{"compound": "hexagonal CaMgCuS3", "space_group": "P-62m", "method": "r2SCAN+D4", "remark": "doubtful", "density of states within about 0.4 eV of the Fermi energy [states/eV per atom]": 0.499}
{"compound": "trigonal InGaAsSb(11-20)", "space_group": "P3m1", "system": "4.3 Å film", "method": "DFT-PBEsol", "ionization potential (IP) [eV]": 5.22}
{"compound": "SbTaSe4", "system": "sheet", "method": "HSEsol", "remark": "doubtful: the step to a band edge, which was taken from another method's bands, may not hold here", "calculated energy gap [eV]": 0.00}
{"compound": "Mn2CoAl", "space_group": "F-43m", "system": "neutral Al-on-Co antisite, 32-atom cell", "method": "DFT (r2SCAN)", "mean outward relaxation of the nearest neighbours around the defect [Å]": 0.111, "maximum host-atom displacement [Å]": 0.123}
{"compound": "trigonal WSSe", "space_group": "P-3m1", "system": "sheet, 3 layers", "method": "LDA (VWN)", "calculated energy gap [eV]": 0.81, "lab value": "WSSe (P3m1): optical gap = 1.89 eV (film, 1 layer, 4 K, reflectance contrast and photoluminescence)"}
{"compound": "cubic Co3Cu", "space_group": "Pm-3m", "method": "DFT-PBE", "average volume per atom [Å3/atom]": 11.2}
{"compound": "monoclinic GeSi3O8", "space_group": "C2/m", "system": "point defect Vac(Si) (q = 0) (site 1 of 2), 36-atom cell, from the pure elements", "method": "MACE-MPA-0 (machine-learned potential)", "defect formation energy [eV]": 13.35}
{"compound": "defect chalcopyrite ZnGa2S4", "system": "point defect Al(Zn), 1 in 5", "method": "PET-OMat-S (machine-learned potential)", "substitutional energy [eV]": -0.52}
{"compound": "trigonal AlGa2N3", "space_group": "P-3m1", "method": "HSEsol", "calculated minimum direct band gap [eV]": 3.718, "lab value": "AlGa2N3 (alloy, P63mc): band gap = 4.09 eV (film, photoluminescence peak)"}
{"compound": "RhCuAl4", "space_group": "I422", "system": "Zn substituting for Al, 1 in 16", "method": "SevenNet-l3i5 (machine-learned potential)", "substitutional energy [eV]": 0.35}
{"compound": "rock-salt KCl", "space_group": "Fm-3m", "system": "S substituting for Cl, 1 in 16", "method": "DFT-PBEsol", "total magnetization of the cell [Bohr magnetons]": 1}
{"compound": "ThSc3As4", "space_group": "Pm-3m", "system": "Sn substituting for As (next to 6 Sc), 25% Sn", "method": "DFT (r2SCAN)", "density of states within about 0.4 eV of the Fermi energy [states/eV per atom]": 0.255}
{"compound": "orthorhombic Cd3CoSe4", "space_group": "Amm2", "method": "PET-OMat-S (machine-learned potential)", "average volume per atom [Å3/atom]": 27.6}
{"compound": "monoclinic Ta3GeSi5", "space_group": "C2", "method": "PET-OMat-S (machine-learned potential)", "average volume per atom [Å3/atom]": 15.0}
{"compound": "trigonal ZrSiC2", "space_group": "P3m1", "system": "point defect Ga(Si) (site 1 of 3), 16.7% Ga", "method": "DFT-PBE", "remark": "doubtful", "total magnetization of the cell [Bohr magnetons]": 0.095, "maximum local spin moment [Bohr magnetons]": 0.022}
{"compound": "rhombohedral Hf2Ti2P3", "space_group": "R3", "system": "point defect P(i) (q = 0), 28-atom cell, from the pure elements", "method": "DFT-PBE", "defect formation energy [eV]": 2.90}